First-principles data

According to DFT-PBEsol, ZrIrZn in Cmcm has a mean atomic volume of 16.7 Å^3/atom.

According to DFT-r2SCAN, LaRu2Ge2 in I4/mmm has a mean atomic volume of 18.8 Å^3/atom.

At the DFT-r2SCAN level, HoCo2Si2 in I4/mmm shows a mean atomic volume of 14.2 Å^3/atom.

According to DFT-r2SCAN, Rh3Pb7 in Im-3m has a mean atomic volume of 23.8 Å^3/atom.

According to DFT-HSE06, YNb2O5N in P1 has a mean atomic volume of 12.2 Å^3/atom.

At the DFT-r2SCAN level, LiSbTeO6 in P-31c shows a mean atomic volume of 12.2 Å^3/atom.

At the DFT-r2SCAN level, ZrNbSn in I4/mmm shows a mean atomic volume of 21.2 Å^3/atom.

According to vdW-DF3-opt2, DySiO in R-3m has a mean atomic volume of 17.0 Å^3/atom.

At the DFT-r2SCAN level, ScPd4Au4 in I4/mmm shows a mean atomic volume of 16.4 Å^3/atom.

According to DFT-r2SCAN, rutile cobalt dioxide has a mean atomic volume of 8.5 Å^3/atom. Measurements on CoO2 (Cm) find a volume of 10.12 Å³/atom (diffraction).

According to DFT-r2SCAN, TiCr3Al2C2 in P3m1 has a mean atomic volume of 11.9 Å^3/atom.

At the DFT-r2SCAN level, Ba2Mg3Si4 in Cmcm shows a mean atomic volume of 24.2 Å^3/atom.

According to DFT-r2SCAN, NaCaSiO3(OH) in P2_1 has a mean atomic volume of 11.6 Å^3/atom. Experimentally, NaCaSiO3(OH) (P21) has a volume of 11.62 Å³/atom (diffraction).

According to r2SCAN+rVV10, Cu16Cd8ZrSn7Te32 in I-42m has a mean atomic volume of 29.8 Å^3/atom.

At the r2SCAN+rVV10 level, CaIrO3-type magnesium metagermanate shows a mean atomic volume of 9.0 Å^3/atom. In experiments on MgGeO3 (C2/c), the volume is 10.88 Å³/atom (293 K, diffraction).

According to DFT-r2SCAN, Ba3Pb2(BO3)3Br in C222_1 has a mean atomic volume of 16.9 Å^3/atom.

At the r2SCAN+U level, Li5Ni3Mn2O10 in P1 shows a mean atomic volume of 8.6 Å^3/atom.

According to HSEsol, Zn16Si16Sb31P in C2 has a mean atomic volume of 26.5 Å^3/atom.

According to DFT-r2SCAN, MnZn8 in I4/mmm has a mean atomic volume of 14.1 Å^3/atom.

At the DFT-r2SCAN level, In2SbSe in I41/amd shows a mean atomic volume of 26.5 Å^3/atom.

According to DFT-r2SCAN, Hf2PbC in P63/mmc has a mean atomic volume of 17.9 Å^3/atom.

At the DFT-r2SCAN level, Ba5Zn5In in P-6m2 shows a mean atomic volume of 32.0 Å^3/atom.

At the DFT-r2SCAN level, ZrCoGe3 in Pbcm shows a mean atomic volume of 16.2 Å^3/atom.

At the r2SCAN+rVV10 level, BaAgSF in P4/nmm shows a mean atomic volume of 20.7 Å^3/atom.

According to DFT-r2SCAN, Mg4Hg3Sn in P4/mmm has a mean atomic volume of 21.3 Å^3/atom.

At the DFT-PBEsol level, Nb2GeC MAX phase in P63/mmc shows a mean atomic volume of 14.1 Å^3/atom.

According to DFT-r2SCAN, Zn18TaW17N36 in P-6m2 has a mean atomic volume of 9.9 Å^3/atom.

At the r2SCAN+rVV10 level, AuVP2Se6 in P1 shows a mean atomic volume of 23.5 Å^3/atom.

According to DFT-r2SCAN, Ta3Al2Si4 in C2 has a mean atomic volume of 15.0 Å^3/atom.

According to DFT-r2SCAN, cesium hexafluorobismuthate in R-3 has a mean atomic volume of 18.8 Å^3/atom. In the lab, CsBiF6 (R-3) shows a volume of 18.78 Å³/atom (diffraction).

According to DFT-r2SCAN, Ag2HgSe2 in C2/m has a mean atomic volume of 26.0 Å^3/atom.

At the DFT-r2SCAN level, Cu16H in Im-3m (no spin) shows a mean atomic volume of 10.9 Å^3/atom.